Calculated properties

## Mg3Zn5O8 (space group Pm), +1% uniaxial strain along [001]
r²SCAN results
orientationally averaged effective hole mass (harmonic average): 0.952 mₑ
elastic strain energy: 0.476 meV atom⁻¹
uniaxial stress σ (positive in tension): 1.235 GPa

## PbZnCd (space group P-6m2), P = 8 GPa
rSCAN results
DOS within ~0.2 eV of E_F: 0.382 states/eV per atom

## strontium yttrium ruthenate (space group R-3)
PBE results
density ρ: 5.463 g/cc
mean nearest-neighbor separation: 2.113 Å
lattice parameter a: 5.873 Å
c: 14.08 Å
average distance from the Y site to its 6 nearest neighbors: 2.227 Å

## BiPd (space group P6_3/mmc)
MS2 results
DOS within ~0.2 eV of E_F: 0.465 states/eV per atom

## In8As5Sb3 (space group Pmm2), Pmm2 order with 54% unlike pairs
r2SCAN+rVV10 results
remark: doubtful: it includes the strain energy of another functional's geometry
E_f: -0.27 eV per atom

## ordered Ge0.25Si0.75 (space group P3m1)
PBE results
theoretical lowest direct band-gap energy E_dir: 0.610 eV

## CoRuMo2 (space group P4/mmm)
r²SCAN results
DOS within ~0.2 eV of E_F: 0.890 states/eV per atom
⟨v_F⟩: 4.837 10⁵ m/s
G_H: 123.6 GPa
Young's modulus E in the Hill approximation: 323.9 GPa
single-crystal elastic constant C11: 519.5 GPa
single-crystal elastic constant C12: 106.8 GPa

## ordered Si0.5Sn0.5 (space group Pmma), ε_biax = -1.2% in the (100) plane
PBEsol results
remark: without LO-TO splitting
top zone-centre optical mode: 406 cm^-1

## Mo2TiWS8 (space group Pm)
rev-vdW-DF2 results
cell volume per atom: 18.3 Å³/atom

## rock salt tin antimonide (space group Fm-3m)
vdW-DF-C09 results
cell volume per atom: 29.0 Å³/atom
experimental value: volume = 28.79 Å³/atom (diffraction)

## ordered In0.5Al0.5Sb (space group I-42d), biaxially strained by +3% in the (001) plane, cell otherwise fixed
PBE+D4 results
elastic strain energy: 17.85 meV atom⁻¹
mean in-plane stress σ_∥ (positive = tensile): 2.764 GPa

## GaP (space group R-3m)
CHGNet 0.3.0 (machine-learned potential) results
cell volume per atom: 21.0 Å³/atom
experimental value: GaP (F-43m): volume = 20.24 Å³/atom (diffraction)

## TiSnBa2O6 (space group Fm-3m)
LDA results
remark: doubtful: it includes the strain energy of another functional's geometry
energy relative to the P4/mmm phase: -14.29 meV atom⁻¹

## ordered Ta0.25Nb0.75Se2 (space group P2/m)
PBEsol results
average distance from the Se site to its 3 nearest neighbors: 2.560 Å

## Mo2Zr3N5 (space group R-3m)
r²SCAN results
DOS within ~0.2 eV of E_F: 0.470 states/eV per atom

## FeAsO3 (space group R3m)
PBEsol results
remark: not the ground state
E_f: -1.14 eV per atom

## ordered Ge0.7Si0.3 (space group R3m), ε_biax = +0.8% in the (10-10) plane
Tersoff (force field) results
cell volume per atom: 22.1 Å³/atom

## CoFeB2 (space group P2_1/m)
PBEsol results
E_f: -0.43 eV per atom

## BiRbF4 (space group R-3m)
LDA results
wavenumber of the lowest-lying optical phonon at the Brillouin zone centre (negative if imaginary): 52.99 cm^-1

## AlB2-type magnesium diboride (space group P6/mmm)
SevenNet-0 (machine-learned potential) results
B_0: 144 GPa
experimental value: bulk modulus = 142.5 GPa (ceramic, resonant ultrasound spectroscopy)

## PtOS (space group P3m1)
LDA results
cell volume per atom: 13.4 Å³/atom

## WC-type niobium(III) nitride
PET-MAD-S 1.6 (machine-learned potential) results
remark: without LO-TO splitting
top zone-centre optical mode: 514 cm^-1

## ordered W0.25Mo0.75O3 (space group Pm)
LDA results
effective mass of electrons: 0.91 mₑ

## AlSc3Si (space group Pm-3m)
LDA results
remark: without LO-TO splitting
top zone-centre optical mode: 491 cm^-1

## beryllium difluoride (space group Fm-3m)
r²SCAN results
cell volume per atom: 7.7 Å³/atom
experimental value: BeF2 (P6222): volume = 12.43 Å³/atom (diffraction)

## RuVSb (space group F-43m), using the NbRuSb cell parameters
LDA+SOC results
G_H: 40.78 GPa
Young's modulus E in the Hill approximation: 110.7 GPa
single-crystal elastic constant C11: 196.2 GPa
single-crystal elastic constant C12: 95.92 GPa
single-crystal elastic constant C44: 35.50 GPa
Poisson's ratio (Voigt–Reuss–Hill average): 0.357

## AgCo6W3Nb3 (space group Cm)
PET-OMat-S (machine-learned potential) results
remark: without LO-TO splitting
top zone-centre optical mode: 373 cm^-1

## AlHf4N3 (space group P6_3/mmc)
PET-MAD-S 1.6 (machine-learned potential) results
B_0: 179 GPa

## wurtzite cadmium(II) selenide (space group P6_3mc)
Stillinger-Weber (force field) results
G_H: 31.29 GPa
Young's modulus E in the Hill approximation: 78.57 GPa
single-crystal elastic constant C11: 97.11 GPa
single-crystal elastic constant C12: 33.85 GPa
single-crystal elastic constant C13: 29.66 GPa
single-crystal elastic constant C33: 101.3 GPa
experimental value: shear modulus = 15.3 GPa, Young's modulus = 42 GPa, C11 = 70.46 GPa (hexagonal, single crystal, 298 K), C12 = 45.2 GPa, C13 = 39.3 GPa (at room temperature, on a single crystal), C33 = 84.3 GPa

## ordered AlP0.6As0.4 (space group R3m), ε_biax = +3% in the (0001) plane
PBEsol results
orientationally averaged effective hole mass (harmonic average): 0.288 mₑ
elastic strain energy: 19.81 meV atom⁻¹
mean in-plane stress σ_∥ (positive = tensile): 4.791 GPa

## MoTaC2 (space group P4/mmm), -1% uniaxial strain parallel to [110]
AM05 results
cell volume per atom: 10.5 Å³/atom

## Sn2Rb2O3 (space group R-3m), using the K2Sn2O3 cell parameters
HSE06@PBE results
theoretical lowest direct band-gap energy E_dir: 1.593 eV